At the MACE-MPA-0 (machine-learned potential) level, SnGe5Se5Te (#10) (at 1 GPa) shows a V/N of 23.8 Å³/atom.
According to DFT (LDA), SnCo2Hf (#221) (remark: doubtful) has a V/N of 14.4 Å³/atom. In experiments on SnCo2Hf (Fm-3m), the volume is 15.03 Å³/atom (diffraction).
According to DFT (PBEsol), Ga3Al2As5 (#44) has a V/N of 22.8 Å³/atom.
According to DFT (PBEsol), CuIrMoW (#25) has a V/N of 14.1 Å³/atom.
At the DFT (PBEsol) level, NiCo2Hf3Si3 (#156) shows a V/N of 15.9 Å³/atom.
At the CHGNet 0.3.0 (machine-learned potential) level, FeRuBi2O6 (#123) (at 20 GPa) shows a V/N of 11.4 Å³/atom.
According to DFT (LDA), Sr6CTeCl6 (#123) has a V/N of 29.2 Å³/atom.
According to MACE-MPA-0 (machine-learned potential), AgZn5 (Cmmm) (-2.25% uniaxial strain along [010]) has a V/N of 15.2 Å³/atom.